Calculated properties

PtPd$_3$Ni$_2$Si$_3$ in Amm2 was studied in DFT (PBEsol), where its mean density of states in a window of roughly ±0.2 eV centred on E$_F$ equals 0.217 states/eV per atom, its Voigt–Reuss–Hill shear modulus equals 68.57 GPa and its VRH-averaged elastic modulus E equals 185.6 GPa.
A freestanding sheet of alpha-GeSe (4-layer slab) was studied in rev-vdW-DF2, where its calculated energy band gap equals 0.8 eV. In experiments on GeSe (Pnma), the band gap is 1.26 eV (nanostructure, 4 layers, diffuse reflectance).